DFT results

With vdW-DF-cx, we obtain for Al1 Ga2 O6 Pd3 [C2/m, no. 12] a DOS within ~0.4 eV of E$_{F}$ of 0.178 states/eV per atom. Calculations on Cu1 In1 S4 Si1 [I-4, no. 82] ((001) plane strained biaxially by -0.5%) with revM06 yield a calculated E$_{g}$^dir of 4.551 eV. With WC, we obtain for C5 Nb2 V1 W2 [P3m1, no. 156] a DOS within ~0.2 eV of E$_{F}$ of 0.602 states/eV per atom. With mBEEF, we obtain for YNiAs [P63/mmc] a mean atomic volume of 18.0 Å^3/atom. With HSE06, we obtain for Al2 As5 B1 Ga1 In1 [Cm, no. 8] ((001) plane strained biaxially by +2%) (remark: without LO-TO splitting) a highest-frequency Γ mode without LO–TO splitting of 596 1/cm. Calculations on Ba2C2Te [C2/m] with HSE06 yield a calculated E$_{g}$^dir of 2.756 eV, a directionally averaged hole effective mass (harmonic mean) of 0.706 m₀, a G$_{H}$ of 10.45 GPa, a VRH-averaged elastic modulus E of 28.41 GPa, a ν$_{VRH}$ of 0.360 and a longitudinal sound velocity v$_{l}$ (polycrystalline) of 3.245 km s⁻¹. Calculations on MnP-type PtGe [Pnma] with LDA (remark: doubtful: it includes the strain energy of another functional's geometry) yield an enthalpy of formation of -0.51 eV atom⁻¹. In the lab, it shows a formation enthalpy of -91 kJ/mol (by direct synthesis calorimetry). With LDA, we obtain for Ta3VRh4 [I4/mmm] (remark: doubtful: it includes the strain energy of another functional's geometry) a ΔE$_{mix}$ vs. P4/mmm VRh and P4/mmm TaRh of 12.57 meV/atom. With r2SCAN, we obtain for Al1 As5 Ga1 In2 Sb1 [Cm, no. 8] (uniaxial ε_[001] = +4.5%, ε$_{⊥}$ = 0) (remark: without LO-TO splitting) a highest-frequency Γ mode without LO–TO splitting of 331 1/cm. Calculations on Mo2 Nb1 Rh1 Ta2 [I4/mmm, no. 139] with r²SCAN+SOC yield an enthalpy of formation of -0.29 eV atom⁻¹. Calculations on SnSi7 [R3] (+3% biaxial strain in the (0001) plane) with HSE06 yield an energy relative to the unstrained structure of 17.27 meV/atom and a half-trace of the in-plane stress tensor (compression negative) of 4.632 GPa. Calculations on Hf1 N4 Ta1 V2 [Pmm2, no. 25] with r2SCAN yield a mean atomic volume of 10.0 Å^3/atom. Calculations on C1 Se1 Ti1 Zr1 [R3m, no. 160] with PBEsol (remark: doubtful) yield an intrinsic resistivity at 300 K of 32.3 μΩ cm. Calculations on Al1 Ge1 Sc1 [Cmcm, no. 63] with r2SCAN yield a DOS within ~0.2 eV of E$_{F}$ of 0.287 states/eV per atom, a Drude ħω_p (rms average over x, y and z) of 4.056 eV and a ρ × λ (directional average) of 19.58 10⁻¹⁶ Ω m². With GLLB-SC, we obtain for aluminium nitride (shear strain of +1.5% between the [0001] and [1-100] directions) a calculated E$_{g}$^dir of 6.529 eV. In experiments on unstrained AlN (P63mc), the band gap is 6.1 eV. Calculations on Bi1 F6 N1 O2 [Cmmm, no. 65] (at p = 6 GPa) with SevenNet-l3i5+D3(BJ) (machine-learned potential) (remark: without LO-TO splitting) yield a highest-frequency Γ mode without LO–TO splitting of 2504 1/cm.